In experiments on InP (F-43m), the shear modulus is 34.3 GPa (isotropic average of measured elastic constants) and the Young's modulus is 95 GPa (polycrystal). With r2SCAN+rVV10, we obtain for zincblende InP (F-43m) an elastic shear modulus of 34 GPa and a tensile modulus of 88 GPa.
With r2SCANh, we obtain for Cd8Sn4Ge3SiP16 (I-4) a theoretical band gap Eg of 1.7 eV.
In the lab, Li3PS4 (amorphous) shows a Young's modulus of 17 GPa (75Li2S-25P2S5 glass, approximate, compression stress-strain curve). Calculations on gamma-Li3PS4 with r2SCAN+rVV10 yield an elastic shear modulus of 14 GPa and a tensile modulus of 38 GPa.
Calculations on HfTaN3 (Pnma) with r²SCAN yield a volume of 10 Å³/atom.
Calculations on Sc31TaAg32 (Im-3m) with GGA-PBEsol yield an elastic shear modulus of 31 GPa and a tensile modulus of 84 GPa.
With r2SCAN+D4, we obtain for Nb5Se2 (I4/mmm) a formation energy of -0.5 eV atom⁻¹.
With an optimally tuned hybrid (PBE-based), we obtain for stannite CuZn2InSe4 a tuned percentage of short-range HF exchange of 32.3 % and a second central moment of the Wannier function used in the tuning procedure of 2.84 Å².
With r2SCAN+rVV10, we obtain for a neutral Cu vacancy in CuAlTe2 (I-42d) (Cu-rich) an E_f of 0.2 eV.
With an optimally tuned hybrid (PBE-based, with a spin-orbit correction), we obtain for stannite-type Cu2ZnSiTe4 a theoretical energy difference ΔEg between the smallest direct and fundamental band gaps using the optimally tuned (OT) hybrid of 0.11 eV.
Calculations on Cr4Al (100) (I4/m) (slab: large) with the study of adsorption in BEEF-vdW (on RPBE's structures) yield a standard deviation of the hydrogen adsorption energy over the BEEF-vdW ensemble of 0.13 eV, a standard deviation of the nitrogen adsorption energy over the BEEF-vdW ensemble of 0.35 eV and a BEEF-vdW error estimate for the adsorption energy of hydrogen relative to that of nitrogen of 0.24 eV.
Calculations on Bi24OsAs7S48 (P1) with r2SCAN+rVV10 yield a density ρ of 5.92 g cm⁻³.
Calculations on ZrGeO4 (I41/a) with r²SCAN yield an elongation of the Wulff shape of 1, a flatness of the equilibrium crystal shape of 1.33, a percentage of total facet area from the dominant form in the equilibrium morphology of 35 %, a weighted surface energy γ̄ (Wulff shape) of 1.412 J m⁻², a 5 nm particle formation energy of -2.684 eV atom⁻¹ and a sphericity of the Wulff shape of 0.95.
With r²SCAN, we obtain for DyZrSb (I4/mmm) a formation energy of -0.9 eV atom⁻¹.
With r²SCAN, we obtain for La2GaN3 (C2/c) an elastic shear modulus of 64 GPa and a tensile modulus of 166 GPa.
With r²SCAN, we obtain for Sc3MgPt2 (P-3m1) an elastic shear modulus of 24 GPa and a tensile modulus of 66 GPa.
Calculations on Sc7Ir2S2 (Imm2) with r2SCAN+rVV10 yield a volume of 19 Å³/atom.